Compound & Space group & System & Method & Result & lab value \\
\hline
tetragonal NaMgSb & No. 129 & on the lattice of NaMgBi & HSE06 & calculated smallest valence-to-conduction band gap at the same k-point 1.714 eV & - \\
trigonal Cd$_{4}$Zn$_{2}$S$_{3}$Se$_{3}$ & No. 156 & +0.75% biaxial strain in the (0001) plane & PET-OMAD-S (machine-learned potential) & mean atomic volume 25 Å³/atom & - \\
tetragonal Pd$_{2}$NiGe$_{2}$Si & No. 115 & -3.6% biaxial strain in the (001) plane & PBE & calculated bandgap energy 0.0 eV & - \\
orthorhombic GeSe & - & - & LDA & mean atomic volume 21 Å³/atom & volume = 22.57 Å³/atom (diffraction) \\
rhombohedral InGaSe$_{2}$Te & No. 160 & - & PBE+D3(BJ) & mean atomic volume 25 Å³/atom & - \\
CoRuAl2 & P4/mmm & - & WC & density of states N(E) averaged over approximately E$_{F}$ ± 0.2 eV 0.558 states/eV per atom; mean Fermi velocity ⟨v$_{F}$⟩ 3.908 10⁵ m/s & - \\
trigonal TaWN$_{2}$ & No. 156 & -2% uniaxial strain along [0001] & PBE & density of states N(E) averaged over approximately E$_{F}$ ± 0.2 eV 0.698 states/eV per atom; mean Fermi velocity ⟨v$_{F}$⟩ 3.005 10⁵ m/s; energy relative to the unstrained structure 4.406 meV per atom; uniaxial tensile stress (negative in compression) -5.702 GPa & - \\
cubic TlMn$_{4}$Ni$_{3}$O$_{12}$ & No. 204 & - & PBE+U & largest single-site spin moment (m$_{max}$) 3.480 Bohr magnetons & - \\
monoclinic Ga$_{6}$AlN$_{7}$ & No. 12 & +1% biaxial strain in the (100) plane, other dimensions held & PBE & calculated smallest valence-to-conduction band gap at the same k-point 0.887 eV & - \\
hexagonal Mo$_{2}$CoNiP$_{2}$ & No. 189 & +1% biaxial strain in the (0001) plane & MACE-MPA-0 (machine-learned potential) & mean atomic volume 12 Å³/atom & - \\
hexagonal SiC & No. 187 & +1.2% biaxial strain in the (0001) plane & r²SCAN+rVV10 & lowest q = 0 optical phonon frequency ν$_{opt}$ (minus sign if imaginary) 63.35 cm-1 & - \\
InGaTe2 & P63mc & - & SevenNet-l3i5+D3(BJ) (machine-learned potential) & lowest q = 0 optical phonon frequency ν$_{opt}$ (minus sign if imaginary) 15.92 cm-1 & - \\
tetragonal BaCaTi$_{2}$O$_{6}$ & No. 123 & - & CHGNet 0.3.0 (machine-learned potential) & mean atomic volume 12 Å³/atom & - \\
trigonal TiVMoN$_{3}$ & No. 156 & at 6 GPa & PBE & ΔV/V -1.862 % & - \\
orthorhombic LaTiAl$_{2}$O$_{6}$ & No. 44 & - & PBEsol & net spin moment 0.1 μB per atom & - \\
3R-MoSSe & No. 160 & - & PBE+D3(BJ) & density 6.271 g/cm3; average nearest-neighbor distance ⟨d$_{NN}$⟩ 2.443 Å; cell parameter a 3.215 Å; unit cell dimension c 18.37 Å; ⟨d$_{NN}$⟩ (Mo site, 6-fold coordination) 2.464 Å & - \\